According to PBE+D3(BJ), tetragonal AgO<sub>4</sub>I (I-42m) (remark: doubtful) has a lattice constant c of 7.113 Å, a mean distance to the nearest neighbour of 1.912 Å, a shortest distance from I to its first shell of neighbours of 1.808 Å and a longest distance from I to its first shell of neighbours of 1.808 Å.
According to DFT (PBEsol), tetragonal Ba<sub>3</sub>ZrTi<sub>2</sub>Se<sub>9</sub> (P4mm) ((100) plane strained biaxially by -1.2%) has a lattice constant c of 15.04 Å, a density of 5.636 g/cm³, a mean distance to the nearest neighbour of 2.684 Å, a shortest distance from Zr to its first shell of neighbours of 2.531 Å, a longest distance from Zr to its first shell of neighbours of 2.691 Å and a strain normal to the (100) plane of 1.154 %.
According to r²SCAN+D3(BJ), rhombohedral ZrSSe (R3m) (remark: doubtful) has a lattice constant c of 18.98 Å.
According to rev-vdW-DF2, rhombohedral ReSSe (R3m) (remark: doubtful) has a lattice constant c of 19.52 Å.
According to DFT (r2SCAN), high quartz (SiO<sub>2</sub>) ((10-10) plane strained biaxially by -1.2%) has a lattice constant c of 5.478 Å, a density of 2.462 g/cm³, a mean distance to the nearest neighbour of 1.604 Å, a shortest distance from O to its first shell of neighbours of 1.601 Å, a longest distance from O to its first shell of neighbours of 1.606 Å and a strain normal to the (10-10) plane of 1.237 %. In the lab, unstrained SiO2 (β-quartz, P6222) shows a = 4.999, c = 5.459 Å and a density of 2.53 g/cm³ (high-temperature phase).
According to DFT (PBEsol), tetragonal ordered W<sub>0.75</sub>Mo<sub>0.25</sub>O<sub>3</sub> (P4) ((100) plane strained biaxially by -1.2%) has a lattice constant c of 7.789 Å, a density of 6.575 g/cm³, a mean distance to the nearest neighbour of 1.827 Å, a shortest distance from W to its first shell of neighbours of 1.756 Å, a longest distance from W to its first shell of neighbours of 1.906 Å and a strain normal to the (100) plane of 0.319 %.
According to r²SCAN+D3(BJ), trigonal ordered PtS<sub>0.2</sub>Se<sub>1.2</sub>Te<sub>0.6</sub> (P3m1) ((0001) plane strained biaxially by -0.5%) (remark: doubtful) has a lattice constant c of 26.46 Å.
At the DFT (PBEsol) level, hexagonal ordered Mg<sub>0.5</sub>Zn<sub>0.5</sub>O (P-6m2) ((10-10) plane strained biaxially by -2.25%) shows a lattice constant c of 4.180 Å, a density of 4.597 g/cm³, a mean distance to the nearest neighbour of 2.012 Å, a shortest distance from O to its first shell of neighbours of 2.012 Å, a longest distance from O to its first shell of neighbours of 2.090 Å and a strain normal to the (10-10) plane of 2.766 %.
According to DFT (PBEsol), rhombohedral In<sub>2</sub>PBi (R3m) (uniaxial strain ε = -1.6% along [11-20]) has a lattice constant c of 22.16 Å, a density of 6.266 g/cm³, a mean distance to the nearest neighbour of 2.637 Å, a shortest distance from Bi to its first shell of neighbours of 2.823 Å, a longest distance from Bi to its first shell of neighbours of 2.913 Å and a mean transverse strain of 0.563 %.
According to DFT (PBEsol), Fe2Ni5 (R-3m) (-0.75% biaxial strain in the (11-20) plane) has a lattice constant c of 42.22 Å, a density of 9.146 g/cm³, a mean distance to the nearest neighbour of 2.438 Å, a shortest distance from Fe to its first shell of neighbours of 2.444 Å, a longest distance from Fe to its first shell of neighbours of 2.557 Å and a strain normal to the (11-20) plane of 0.618 %.
At the DFT (PBEsol) level, InZnAlO4 (R3m) (remark: doubtful) shows a lattice constant c of 26.62 Å.
According to DFT (PBE), monoclinic ordered Al<sub>0.25</sub>In<sub>0.25</sub>Ga<sub>0.5</sub>Sb (Pm) ((001) plane strained biaxially by -1.6%) (remark: doubtful: the k-mesh, or the interpolation on it, may be too coarse) has a lattice constant c of 9.048 Å, a density of 5.160 g/cm³, a mean distance to the nearest neighbour of 2.695 Å, a shortest distance from In to its first shell of neighbours of 2.808 Å, a longest distance from In to its first shell of neighbours of 2.842 Å and a strain normal to the (001) plane of 0.913 %.
According to DFT (PBE), tetragonal CaMgF<sub>4</sub> (P4/mmm) ((100) plane strained biaxially by -2%) has a lattice constant c of 5.211 Å, a density of 3.263 g/cm³, a mean distance to the nearest neighbour of 2.223 Å, a shortest distance from Mg to its first shell of neighbours of 2.188 Å, a longest distance from Mg to its first shell of neighbours of 2.242 Å and a strain normal to the (100) plane of 1.982 %.
According to DFT (PBE), Tl-2201 (Tl<sub>2</sub>Ba<sub>2</sub>CuO<sub>6</sub>) (I4/mmm) ((100) plane strained biaxially by +2.25%) has a lattice constant c of 24.38 Å, a density of 7.471 g/cm³, a mean distance to the nearest neighbour of 2.145 Å, a shortest distance from Cu to its first shell of neighbours of 1.924 Å and a longest distance from Cu to its first shell of neighbours of 1.997 Å. In experiments on unstrained Tl2Ba2CuO6 (I4/mmm), the density is 8.06 g/cm³. In experiments on unstrained Tl2Ba2CuO6 (Tl-2201, tetragonal, I4/mmm), a = 3.872, c = 23.15 Å (polycrystal, in multiphase sample, Tl-deficient, XRD).
According to DFT (PBEsol), MgZn2-type ScFe<sub>2</sub> ((10-10) plane strained biaxially by -2%) has a lattice constant c of 7.763 Å, a density of 6.689 g/cm³, a mean distance to the nearest neighbour of 2.501 Å, a shortest distance from Fe to its first shell of neighbours of 2.332 Å, a longest distance from Fe to its first shell of neighbours of 2.455 Å and a strain normal to the (10-10) plane of 1.476 %. When ScFe2 (P63/mmc) is measured, a = 4.954, c = 8.104 Å (powder, energy-dispersive XRD at zero pressure).
At the PBE+D3(BJ) level, rhombohedral LiPO<sub>3</sub> (R3m) (remark: doubtful) shows a lattice constant c of 8.556 Å.
At the DFT (r2SCAN) level, hexagonal SiGa (P6<sub>3</sub>mc) (under an applied pressure of 2 GPa) (remark: doubtful) shows a lattice constant c of 7.076 Å.
According to DFT (PBEsol), tetragonal CdZn<sub>2</sub>S<sub>2</sub>Se (I-4m2) (uniaxial strain ε = +2% along [100]) has a lattice constant c of 16.72 Å, a density of 4.815 g/cm³, a mean distance to the nearest neighbour of 2.393 Å, a shortest distance from Zn to its first shell of neighbours of 2.346 Å, a longest distance from Zn to its first shell of neighbours of 2.444 Å and a mean transverse strain of -0.639 %.
At the rev-vdW-DF2 level, orthorhombic AlB<sub>2</sub>P<sub>3</sub> (Cmcm) (remark: doubtful) shows a lattice constant c of 6.779 Å.
At the DFT (PBEsol) level, SrRuO3 (I4/mcm) (+1.2% uniaxial strain along [100]) shows a lattice constant c of 7.886 Å, a density of 6.569 g/cm³, a mean distance to the nearest neighbour of 2.087 Å, a shortest distance from Ru to its first shell of neighbours of 1.972 Å, a longest distance from Ru to its first shell of neighbours of 1.980 Å and a mean transverse strain of -0.384 %. In experiments on unstrained SrRuO3 (orthorhombic, Pnma), the density is 6.484 g/cm³.
According to DFT (PBE), tetragonal ordered PtGe<sub>0.5</sub>Si<sub>0.5</sub> (P4/mmm) (under an applied pressure of 2 GPa) (remark: doubtful) has a lattice constant c of 6.940 Å and a longest distance from Pt to its first shell of neighbours of 2.999 Å.
At the DFT (PBEsol) level, Cs2PbSnCl6 (P4/m) (-2% uniaxial strain along [110]) shows a lattice constant c of 5.651 Å, a density of 4.027 g/cm³, a mean distance to the nearest neighbour of 2.920 Å, a shortest distance from Cl to its first shell of neighbours of 2.736 Å, a longest distance from Cl to its first shell of neighbours of 2.840 Å and a mean transverse strain of 0.370 %.
According to DFT (r2SCAN), tetragonal ordered Mg<sub>0.5</sub>Hg<sub>0.25</sub>Zn<sub>0.25</sub>O (P4/mmm) ((100) plane strained biaxially by +1%) has a lattice constant c of 4.510 Å, a density of 6.963 g/cm³, a mean distance to the nearest neighbour of 2.211 Å, a shortest distance from Mg to its first shell of neighbours of 2.211 Å, a longest distance from Mg to its first shell of neighbours of 2.263 Å and a strain normal to the (100) plane of -1.281 %.
At the DFT (PBEsol) level, hexagonal Ru<sub>2</sub>CoNi (P-6m2) (remark: doubtful) shows a lattice constant c of 8.093 Å.
According to PBE+D3(BJ), trigonal MgF<sub>2</sub> (P-3m1) (remark: doubtful) has a lattice constant c of 4.393 Å.
According to DFT (PBEsol), hexagonal LuH<sub>3</sub>O<sub>3</sub> (P6<sub>3</sub>) ((11-20) plane strained biaxially by -1.5%) has a lattice constant c of 3.369 Å, a density of 6.785 g/cm³, a mean distance to the nearest neighbour of 1.169 Å, a shortest distance from Lu to its first shell of neighbours of 2.297 Å, a longest distance from Lu to its first shell of neighbours of 2.776 Å and a strain normal to the (11-20) plane of 1.819 %.
According to DFT (PBEsol), Cr2VAs2I2 (C2/m) (-2% biaxial strain in the (001) plane) (remark: doubtful: the run may have ended in a false, metastable or unconverged electronic or spin state) has a lattice constant c of 6.727 Å, a density of 6.212 g/cm³, a mean distance to the nearest neighbour of 2.526 Å, a shortest distance from As to its first shell of neighbours of 2.429 Å and a longest distance from As to its first shell of neighbours of 2.497 Å.
According to DFT-LDA, NaO4I (I41/a) (+2.4% uniaxial strain along [110]) has a lattice constant c of 11.29 Å, a density of 4.574 g/cm³, a mean distance to the nearest neighbour of 1.887 Å, a shortest distance from I to its first shell of neighbours of 1.781 Å, a longest distance from I to its first shell of neighbours of 1.785 Å and a mean transverse strain of -0.654 %. When unstrained NaO4I (scheelite, I41/a) is measured, a = 5.34, c = 11.956 Å (303 K, X-ray powder diffraction). When unstrained NaO4I (tetragonal, I41/a) is measured, the density is 4174 kg/m³ (298 K).
At the DFT (PBE) level, tetragonal Ba<sub>2</sub>TiNbO<sub>6</sub> (P4/mmm) (uniaxial strain ε = +1% along [100]) shows a lattice constant c of 8.147 Å, a density of 6.199 g/cm³, a mean distance to the nearest neighbour of 2.198 Å, a shortest distance from Ti to its first shell of neighbours of 2.038 Å, a longest distance from Ti to its first shell of neighbours of 2.063 Å and a mean transverse strain of -0.242 %.
According to DFT (PBEsol), trigonal Mo<sub>3</sub>Ru<sub>6</sub>Ni (P3m1) (uniaxial strain ε = +1% along [1-100]) has a lattice constant c of 21.49 Å, a density of 11.49 g/cm³, a mean distance to the nearest neighbour of 2.614 Å, a shortest distance from Ru to its first shell of neighbours of 2.534 Å, a longest distance from Ru to its first shell of neighbours of 2.731 Å and a mean transverse strain of -0.326 %.
According to DFT (PBEsol), InBSb2 (P-4m2) (+2% biaxial strain in the (100) plane) has a lattice constant c of 6.297 Å, a density of 5.922 g/cm³, a mean distance to the nearest neighbour of 2.473 Å, a shortest distance from In to its first shell of neighbours of 2.782 Å, a longest distance from In to its first shell of neighbours of 2.788 Å and a strain normal to the (100) plane of -2.094 %.
According to DFT (PBE), tetragonal ordered ZnS<sub>0.25</sub>Se<sub>0.5</sub>Te<sub>0.25</sub> (I-4) (uniaxial strain ε = +1.5% along [100]) has a lattice constant c of 11.47 Å, a density of 4.971 g/cm³, a mean distance to the nearest neighbour of 2.452 Å, a shortest distance from Te to its first shell of neighbours of 2.629 Å, a longest distance from Te to its first shell of neighbours of 2.630 Å and a mean transverse strain of -0.531 %.